First-principles data

[PBEsol] Cl₃CoTl (P6₃/mmc), -0.8% biaxial strain in the (10-10) plane: volume = 22.4 Å³ per atom
[PBEsol] CrHf₂N (Immm): volume = 14.8 Å³ per atom
[PBEsol] HLiSe (Cc): volume = 17.5 Å³ per atom
[PBEsol] Sc2GaAlN4 (P3m1): volume = 12.5 Å³ per atom
[r2SCAN+D3(BJ)] Al5As4Sb (R3m): volume = 23.8 Å³ per atom
[PBEsol] IrRu₃ (Pmm2): volume = 13.5 Å³ per atom
[r2SCAN] ordered BaS₀.₂₅Se₀.₇₅ (R3̄m): volume = 35.8 Å³ per atom
[HSE06] HfTa₅Ti₂ (I4/mmm): volume = 18.3 Å³ per atom
[PET-OMAD-S (machine-learned potential)] Hf₄InRh (P4/mmm), +1.2% biaxial strain in the (001) plane: volume = 20.1 Å³ per atom
[SevenNet-l3i5 (machine-learned potential)] Sn2Cd2Se3Te (Pm) (remark: doubtful: it relaxed to a cell whose proportions differ from the given one's by over 8%): volume = 34.0 Å³ per atom
[r2SCAN] HfLaNaO₆Sn (R3): volume = 13.1 Å³ per atom
[r2SCAN] Pb₃SSe₂ (C2/c): volume = 28.5 Å³ per atom
[HSE06] hexagonal CoS: volume = 12.2 Å³ per atom [measured: volume 12.66 Å³/atom (diffraction)]
[LDA] BiIn₂P (R3m): volume = 30.4 Å³ per atom
[rev-vdW-DF2] Be2SnPbSb4 (I-4): volume = 28.9 Å³ per atom
[r2SCAN] Li2Nb2Se3S (P3m1), -3% uniaxial strain along [11-20]: volume = 17.3 Å³ per atom
[r2SCAN] ordered YAgTe₁.₅Se₀.₅ (Cm): volume = 28.5 Å³ per atom
[PET-OMat-S (machine-learned potential)] PRuSc (P6̄2m): volume = 15.0 Å³ per atom
[optB88-vdW] rutile GeO₂, -2.25% biaxial strain in the (110) plane: volume = 9.6 Å³ per atom [measured: unstrained GeO2 (P42/mnm): volume 9.26 Å³/atom (diffraction)]
[PBEsol+D3(BJ)] CuGeSb (P2₁3): volume = 18.2 Å³ per atom
[r2SCAN] IrPdTi₆ (I4/mmm): volume = 16.0 Å³ per atom
[SCAN+rVV10] As₂MoTa (Imm2), -2% biaxial strain in the (100) plane: volume = 16.0 Å³ per atom
[PET-MAD-S 1.6+D3(BJ) (machine-learned potential)] AsCuGa₂S₂ (I4̄m2), +1% uniaxial strain along [100]: volume = 19.8 Å³ per atom
[r2SCAN] Ag₄AuSn (C2): volume = 18.2 Å³ per atom